DFT results

- Rh (elemental rhodium), film with its surfaces parallel to the (110) planes, thickness t ≈ 8 Å: PBEsol electron work function 4.6 eV
- Fe (elemental iron) in Fm-3m, (001) facet, d_slab = 3.4 Å: PBE (remark: doubtful) electron work function 4.3 eV [measured: Fe (Im-3m): work function 4.4 eV ((001) face, approximate value)]
- PtNiSi2, film with its surfaces parallel to the (010) planes, about 11 Å thick, orientation given in the ordered crystal's axes, with aluminum in place of the outermost silicon: vdW-DF-cx electron work function 4.1 eV
- Ti3MoN2 in Imm2, (010) surface, 8.3 Å film: PBEsol electron work function 3.6 eV
- hexagonal Mn3Ga(0001) in P6_3/mmc, d_slab = 4.2 Å: PBEsol (remark: doubtful) electron work function 4.9 eV
- 2H-tantalum disulphide, two-dimensional (2D) nanosheet, 1L nanosheet: LDA electron work function 6.0 eV [measured: TaS2 (P63/mmc): work function 5.6 eV]
- WMo(100) in Cmmm, d_slab = 7.9 Å: PBEsol electron work function 4.2 eV
- PtNiGeSi in Pmn21, (100) surface, 3.5 Å film: PBEsol electron work function 4.9 eV
- NbSiC2, (11-20) film, about 8 Å thick, with W for the outermost Nb: PBEsol electron work function 4.7 eV
- NbCo6Ge6(10-11) in P6/mmm, d_slab = 11.2 Å: PBE electron work function 4.8 eV
- C54 titanium disilicide(100) in Fddd, d_slab = 4.7 Å: LDA electron work function 4.2 eV [measured: TiSi2 (Fddd): work function 4.1 eV]
- TiAl in P4/nmm, (100) surface, 7.0 Å film: LDA electron work function 3.7 eV
- CoNiCu(010) in Imm2, d_slab = 8.8 Å: r²SCAN electron work function 4.6 eV
- S-phase MgCuAl2(001), d_slab = 7.0 Å: PBEsol electron work function 4.0 eV
- Ta6C2N(11-20) in P312, d_slab = 5.4 Å: r²SCAN electron work function 3.8 eV
- InBi (indium monobismuthide) in P4/nmm, (100) facet, d_slab = 14.7 Å: PBE electron work function 4.0 eV
- VNbCN(11-20) in P3m1, d_slab = 7.3 Å: PBE electron work function 3.9 eV
- HgAg3(111) in Pm-3m, d_slab = 9.4 Å: LDA electron work function 5.0 eV
- PdPb4(110) in Ccce, d_slab = 11.8 Å: PBEsol electron work function 3.9 eV
- rock-salt HfN in Fm-3m, (001) surface, 13.5 Å film: r²SCAN (remark: doubtful) electron work function 2.1 eV [measured: HfN (Fm-3m): work function 3.7 eV]
- CuO in P42/mmc, (101) surface, 7.7 Å film: PBE electron work function 5.4 eV [measured: CuO (C2/c): work function 5.34 eV (photoemission)]
- MnP-type platinum monogermanide(100) in Pnma, d_slab = 11.5 Å: PBE electron work function 4.8 eV
- GdLi in Pm-3m, (110) surface, 5.2 Å film: PBEsol electron work function 3.1 eV
- Ti2SiGe in C2/m, (100) surface, 6.5 Å film: r²SCAN electron work function 3.6 eV
- Mo2AsP(100) in Pmn2_1, d_slab = 8.2 Å: PBEsol electron work function 4.4 eV
- NiSi2 in Fm-3m, (111) surface, 12.6 Å film: r²SCAN electron work function 4.7 eV [measured: NiSi2 (Fm-3m): work function 5.03 eV]
- Zr3N2 in R-3c, (0001) surface, 7.8 Å film: PBEsol electron work function 4.4 eV
- Ca4PSbO(100) in I4mm, d_slab = 6.8 Å: PBEsol electron work function 3.4 eV
- WMoTe4, two-dimensional (2D) nanosheet: PBE electron work function 4.4 eV
- RuGe(110) in Pm-3m, d_slab = 8.5 Å: r²SCAN electron work function 4.9 eV
- Pt3NiAl6(11-20) in P3m1, d_slab = 4.2 Å: PBEsol electron work function 4.8 eV
- HfNiSi2(100) in Pmn2_1, d_slab = 5.7 Å: PBE electron work function 4.3 eV